DFT results

r2SCAN+D3(BJ) predicts that a Br_I center in CdI2-type MgI2 (P-3m1) (sublattice concentration 1/18) has an a-axis lattice constant of 4.132 angstrom, a length of lattice vector c of 6.888 angstrom, a mean distance between the dopant and its 3 nearest neighbours of 2.720 angstrom and a volume change per atom of -1.008 %. GGA-PBEsol predicts that Ge substituting for P in β-Mg2P2O7 (C2/m) (16.7% Ge) has an a-axis lattice constant of 6.425 angstrom, a lattice constant b of 8.381 angstrom, a length of lattice vector c of 4.605 angstrom, a mean distance between the dopant and its 4 nearest neighbours of 1.746 angstrom and a volume change per atom of 2.721 %. r2SCAN meta-GGA gives a Hf_Ti center in Sr2TiNbO6 (P4/mmm) (sublattice concentration 1/4) an a-axis lattice constant of 5.659 angstrom, a length of lattice vector c of 4.003 angstrom and a volume change per atom of 2.003 %. GGA-PBEsol predicts that FeCo3PdNi3 (P-4m2) has an a-axis lattice constant of 3.542 angstrom, a length of lattice vector c of 7.056 angstrom, a mass per unit volume of 9.663 g/cm^3, a mean NN distance of 2.463 angstrom and an average distance between Pd and its 12 nearest neighbours of 2.534 angstrom. GGA-PBEsol predicts that CaCu5-type YNi5 has an a-axis lattice constant of 4.806 angstrom and a length of lattice vector c of 3.900 angstrom. Experiment gives it a = 4.891, c = 3.961 Å (CaCu5 type). GGA-PBE gives a Zr_Ti center in ordered Hf0.5Ti0.5Si (Pmc2_1) (25% Zr substitution) an a-axis lattice constant of 3.743 angstrom, a lattice constant b of 5.182 angstrom, a length of lattice vector c of 6.802 angstrom, a mean distance between the dopant and its 7 nearest neighbours of 2.759 angstrom and a volume change per atom of 2.084 %. rVV10 gives a Cl_Se center (3-fold site) in Cu3Co3S4Se2 (P3m1) (16.7% Cl substitution) an a-axis lattice constant of 3.677 angstrom, a length of lattice vector c of 17.71 angstrom, a mean distance between the dopant and its 3 nearest neighbours of 2.303 angstrom and a volume change per atom of 1.012 %. r2SCAN meta-GGA predicts that tetragonal Be12Ti has an a-axis lattice constant of 7.317 angstrom and a length of lattice vector c of 4.163 angstrom. Experiment gives it a = 7.35 Å (Mn12Th type). GGA-PBEsol predicts that a 2D slab of C has an a-axis lattice constant of 2.461 angstrom, a mean NN distance of 1.421 angstrom, a distance between the outermost atomic planes of 0.000 angstrom and an average distance between C and its 3 nearest neighbours of 1.421 angstrom. GGA-PBEsol gives ordered Hf0.25Ti0.75O2 (Cm) an a-axis lattice constant of 12.49 angstrom, a lattice constant b of 3.833 angstrom, a length of lattice vector c of 8.722 angstrom and a lattice angle β of the conventional cell of 134.3 degrees. PBE+D3(BJ) predicts that Sb substituting for Te in W3MoSe6Te2 (Pmm2) (1 in 4) has an a-axis lattice constant of 3.313 angstrom, a lattice constant b of 13.16 angstrom, a length of lattice vector c of 5.750 angstrom, a mean distance between the dopant and its 3 nearest neighbours of 2.772 angstrom and a volume change per atom of -0.553 %. GGA-PBEsol predicts that SnSi5Ge6 (P3m1) has an a-axis lattice constant of 3.963 angstrom and a length of lattice vector c of 19.69 angstrom. r2SCAN meta-GGA predicts that CuCrS2 (R3m) has an a-axis lattice constant of 3.512 angstrom and a length of lattice vector c of 18.35 angstrom. Measurements on it find a = 3.48, c = 18.697 Å (synchrotron powder diffraction). r2SCAN meta-GGA gives Ge substituting for N (site 1 of 3) in In2Al2N3P (Pmm2) (16.7% Ge) an a-axis lattice constant of 3.474 angstrom, a lattice constant b of 3.624 angstrom, a length of lattice vector c of 10.41 angstrom, a mean distance between the dopant and its 4 nearest neighbours of 2.394 angstrom and a volume change per atom of 9.879 %. GGA-PBEsol predicts that cubic WO3 has an a-axis lattice constant of 3.808 angstrom, a mass per unit volume of 6.970 g/cm^3, a mean NN distance of 1.904 angstrom and an average distance between W and its 6 nearest neighbours of 1.904 angstrom. Experimentally, WO3 (Pm-3m) has a = 3.772 Å (powder). Experimentally, WO3 (P21/c) has a density of 7.16 g/cm³ (specific gravity). GGA-PBE predicts that an In_Sn center in orthorhombic Ag3Sn (12.5% In substitution) has an a-axis lattice constant of 4.870 angstrom, a lattice constant b of 6.095 angstrom, a length of lattice vector c of 5.215 angstrom, a mean distance between the dopant and its 12 nearest neighbours of 3.007 angstrom and a volume change per atom of -0.372 %.